First-principles data

Experimentally, HfO2 (P21/c) has a smallest direct gap of 5.61 eV (monoclinic, powder, 300 K, diffuse reflectance).
Q: What does HSE06 give for m-HfO2?
A: The calculated minimum vertical gap between the valence and conduction bands is 5.77 eV.

Task: estimate the r2SCAN result for Ag2BeGeO4 [I-4].
Answer: elastic shear modulus 32 GPa and Young's modulus 90 GPa

As measured, TlCuS2 (I-42d) has a volume of 21.87 Å³/atom (diffraction).
Task: estimate the r²SCAN+rVV10 result for chalcopyrite TlCuS2 [I-42d].
Answer: V/N 22 Å³/atom

Q: What does PBE0 give for ordered Sr0.8Ca0.2O [I4/m]?
A: The calculated band gap is 5.6 eV.

Q: What does r2SCAN give for ZrCu4Si2 [P4_2/mnm]?
A: The V/N is 13 Å³/atom.

Q: What does HSE06 give for NaVO2(SeO4)·H2O [P2_1/c]?
A: The V/N is 12 Å³/atom.

Q: What does r²SCAN+rVV10 give for RaMnS2 [Cmcm]?
A: The V/N is 26 Å³/atom.

Task: estimate the r²SCAN+rVV10 result for YInSe2(0001) [R-3m].
Answer: E_vac − E_VBM 4.5 eV

Task: estimate the B3LYP result for LiCuZrTe3 [Pnma].
Answer: magnetic moment 0.0 μB per atom

Q: What does r²SCAN+rVV10 give for In3AsSe3 [R3m]?
A: The magnetic moment is 0.0 μB per atom.

In the lab, LaGeBO5 (phase not stated) shows a refractive index of 1.8504 (single crystal, at 404.7 nm, in the basal plane, 296 K, undoped).
Q: What does HSE06, on the structure from r²SCAN, of the electrons alone, at long wavelengths give for stillwellite-type LaGeBO5 [P3_1]?
A: The HSE06 refractive index is 1.817 and the Δn (HSE06) is 0.036.

Q: What does HSE06 give for ordered Hg0.2Cd0.8S [R3m]?
A: The V/N is 26 Å³/atom.

In the lab, Cr2SiO4 (Fddd) shows a volume of 10.89 Å³/atom (diffraction).
Q: What does HSE06 give for Cr2SiO4 [Fddd]?
A: The V/N is 11 Å³/atom.

Q: What does r2SCAN give for SnV6O12 [R-3] (remark: the magnetic order is undecided)?
A: The largest atomic magnetic moment is 1.33 μ_B, the net magnetization is 0.61 T and the magnitude of the spin polarisation of the Fermi-level density of states is 100 %.

Q: What does r2SCAN give for Hf8C5 [R-3m]?
A: The square root of the Fermi-surface average of v_F² is 3.30 10⁵ m/s.

Task: estimate the QSGW result for SrAu2GeSe4 [I222].
Answer: calculated band gap 2.3 eV

Q: What does Boltzmann equation in r²SCAN, with In's mass set to 27 give for ordered In0.25Al0.75N [Cm] (temperature: 300, mass of: In, mass: 27.0)?
A: The wave-like tunneling fraction of the lattice thermal conductivity at room temperature from the Boltzmann transport equation in r2SCAN with the mass of one element altered is 0.09 %, the 4-phonon to total scattering rate ratio τ_4ph⁻¹/τ_tot⁻¹ for heat-carrying modes with one element's mass rescaled (phonon BTE, r2SCAN, 300 K) is 2.4 %, the mean free path above which phonons carry half of the heat at room temperature (Boltzmann transport equation, r²SCAN, altered mass for one element) is 251.8 nm, the κph,a (300 K, r2SCAN BTE, modified mass for one atomic species) is 104.30 W/(m K), the κL along b at room temperature (r2SCAN, phonon BTE, modified mass for one element) is 144.79 W/(m K) and the c-axis lattice thermal conductivity at room temperature from the Boltzmann transport equation in r2SCAN with the atomic mass of one element altered is 110.28 W/(m K).

Task: estimate the r²SCAN, for the best-conducting or the mean polarisation result for MgTi2O4 [R3m] (remark: above a zero of ε1 at 0.41 eV that is too damped to count).
Answer: energy of the first plasmon for the polarisation of highest conductivity or averaged over polarisations 1.85 eV

Task: estimate the r2SCAN result for Cu(BF4)F(100) [C2/c].
Answer: γ_surf 0.2 J m-2

Q: What does r2SCAN give for the (21-30) surface of YAuS2 [P63/mmc]?
A: The γ_surf is 0.6 J m-2.

Task: estimate the r2SCAN result for Cr5Se6S2 [P-3m1].
Answer: bandwidth of hyperbolic dispersion 0.00 eV, CIELAB chroma C*ab 3, L* value 67, a* (+ red, − green) 0.00, b* 3 and smallest principal value of ħω_p 1.24 eV

Task: estimate the r2SCAN result for In2TeS2 [I4_1md].
Answer: high-frequency dielectric constant ε∞ (r2SCAN) 5.53

Q: What does r2SCAN give for the (20-1) surface of Lu2V2O7 [C2/m] (remark: may be polar)?
A: The γ_surf is 0.9 J m-2.

Measurements on PbO (P4/nmm) find a smallest direct gap of 2.84 eV (300 K, optical absorption).
Q: What does HSE06 give for orthorhombic PbO?
A: The calculated minimum vertical gap between the valence and conduction bands is 3.26 eV.

Q: What does r2SCAN give for TbSF [P4/nmm] (remark: 4f moments left out)?
A: The magnetic moment is 0.0 μB per atom.

Q: What does r2SCAN give for Heusler Ru2VSi?
A: The V/N is 13 Å³/atom.

Q: What does r2SCAN give for Y6N5F [C2/m]?
A: The logarithmic moment ω_log of the Eliashberg spectral function at the r2SCAN level is 35.0 meV and the λ⟨ω²⟩ (r2SCAN) is 530 meV².

Q: What does r2SCAN give for Sc6MgIr5(101) [Immm]?
A: The γ_surf is 1.7 J m-2.

Task: estimate the r2SCAN result for Fe3Co4Ge [P4/mmm].
Answer: volumetric mass density 8.56 g/cm3, formation energy ΔEcp relative to the most competing phases 6 meV/atom, atomisation energy per atom 4.80 eV/atom and electronic DOS g(EF) 0.24 per eV per atom

Measurements on As2S5 (amorphous) find an optical gap of 2.2 eV (optical absorption edge).
Task: estimate the DD-RSH-CAM with spin-orbit coupling result for As2S5 [Fdd2].
Answer: calculated band gap 3.9 eV

Q: What does HSE06 give for LuMgCrS4 [Imma]?
A: The calculated minimum vertical gap between the valence and conduction bands is 2.59 eV.

Task: estimate the r²SCAN+rVV10 result for Rb2Zn5Sb4 [Cmcm].
Answer: charge-current spin polarization Pj (majority spin positive) 0.00 %, square root of the Fermi-surface average of v_F² 3.76 10⁵ m/s, lowest plasma frequency ωp along any direction 0.46 eV, ρ0λ 690.6 10⁻¹⁶ Ω m², ρλ along the best axis 464.6 10⁻¹⁶ Ω m² and plasma energy along the a direction 0.66 eV